First-principles data

Q: What does PBE+D3(BJ) give for Al2GaInSe6 (Pm, no. 6)?
A: The theoretical minimum vertical band gap is 0.862 eV.

Task: estimate the DFT-PBE result for AlGaIn6Se8 (Amm2, no. 38) (on the lattice of In6AlGaTe8).
Answer: theoretical minimum vertical band gap 0.910 eV

Task: estimate the GW (G₀W₀@PBE) result for C (carbon) (Fd-3m, no. 227) (+3% biaxial strain in the (110) plane).
Answer: theoretical minimum vertical band gap 6.479 eV
Experimentally, unstrained C (diamond, Fd-3m) has a smallest direct gap of 7.3 eV.

Task: estimate the HSE06@PBE result for α-Ga2O3 (R-3c) (-0.8% biaxial strain in the (0001) plane).
Answer: theoretical minimum vertical band gap 4.718 eV
Experiment gives unstrained Ga2O3 (α (corundum), R-3c) a smallest direct gap of 5.3 eV.

Task: estimate the WC result for orthorhombic indium(II) sulfide.
Answer: theoretical minimum vertical band gap 1.389 eV
When it is measured, the smallest direct gap is 2.58 eV (orthorhombic, single crystal, 10 K, optical absorption).

Q: What does GW (G₀W₀@LDA) give for GeTe (germanium(II) telluride) (P63mc, no. 186)?
A: The theoretical minimum vertical band gap is 1.218 eV.

Q: What does optB86b-vdW give for anatase titanium(IV) oxide (I41/amd, no. 141) (-3% biaxial strain in the (100) plane)?
A: The theoretical minimum vertical band gap is 2.436 eV.
In experiments on unstrained TiO2 (anatase, I41/amd), the smallest direct gap is 3.98 eV (experiment quoted from earlier work).

Task: estimate the rSCAN result for HfO6Pb2Sn (P4/mmm, no. 123).
Answer: theoretical minimum vertical band gap 2.992 eV